{"compound": "Ga2RuMn", "space_group": "P4/mmm, #123", "method": "DFT-PBEsol", "calculated band-gap energy [eV]": 0.00}
{"compound": "BaSrTi2O6", "space_group": "P4/mmm", "system": "P4/mmm order with 33% unlike pairs", "method": "PBE0", "calculated band-gap energy [eV]": 3.93, "measured": "Ba0.5Sr0.5TiO3 (alloy, Pm-3m): optical gap = 3.96 eV (film)"}
{"compound": "Ni3Ir", "space_group": "Pmm2, #25", "method": "DFT-PBEsol", "calculated band-gap energy [eV]": 0.00}
{"compound": "Ga3AlN4", "space_group": "P3m1", "system": "+2% uniaxial strain along [0001], other dimensions held", "method": "HSE06@PBE", "calculated band-gap energy [eV]": 3.15, "measured": "Al0.25Ga0.75N (alloy, amorphous): optical gap = 4.1 eV (film, from transmission cutoff near 300 nm, UV-visible transmission)"}
{"compound": "B1 CsF", "system": "biaxial ε∥ = +1.5%, (001) plane", "method": "HSE06@PBE", "calculated band-gap energy [eV]": 7.36, "measured": "unstrained CsF (Fm-3m): band gap = 10.0 eV"}
{"compound": "double perovskite MoCaBa2O6", "system": "biaxially strained by +3% in the (001) plane, cell otherwise fixed", "method": "DFT-PBE", "calculated band-gap energy [eV]": 1.97}
{"compound": "PbO", "system": "2D form", "method": "HSE06@PBE", "calculated band-gap energy [eV]": 3.74}
{"compound": "V2W2SeTe7", "space_group": "Pm, #6", "method": "optB88-vdW", "calculated band-gap energy [eV]": 0.00}
{"compound": "Zn3SSeTe", "space_group": "Cm", "system": "-0.8% uniaxial strain along [010]", "method": "HSE06@PBE", "calculated band-gap energy [eV]": 1.82}
{"compound": "Li2CdSiS4", "space_group": "I-4", "system": "-1% uniaxial strain along [001]", "method": "DFT-PBE", "calculated band-gap energy [eV]": 3.12, "measured": "unstrained Li2CdSiS4 (Pmn21): band gap = 3.76 eV"}
{"compound": "Nb2ScLaO8", "space_group": "I-4, #82", "system": "-1.5% axial strain in the [001] direction", "method": "mBJ", "calculated band-gap energy [eV]": 4.22}
{"compound": "1T-SnS2", "system": "+2% uniaxial deformation along [1-100], cell otherwise fixed", "method": "PBEsol+D3", "calculated band-gap energy [eV]": 0.80, "measured": "SnS2 (P-3m1): band gap = 2.2 eV (n-type)"}
{"compound": "CuNaO", "space_group": "I4/mmm, #139", "system": "biaxially strained by +2% in the (001) plane, cell otherwise fixed", "method": "DFT (LDA)", "calculated band-gap energy [eV]": 1.23}
{"compound": "Ag2TeO3", "space_group": "C2/m, #12", "system": "-3% axial strain in the [100] direction", "method": "HSE06@PBE", "calculated band-gap energy [eV]": 2.51}
{"compound": "Zn2CdMgO4", "space_group": "Amm2, #38", "system": "+0.75% axial strain in the [010] direction", "method": "HSE06@PBE", "calculated band-gap energy [eV]": 2.23}
{"compound": "SnHfZn2O6", "space_group": "R3, #146", "system": "shear strain of +1.5% between the [0001] and [11-20] directions", "method": "HSE06@PBE", "remark": "doubtful: the step to a band edge, which was taken from another method's bands, may not hold here", "calculated band-gap energy [eV]": 4.27}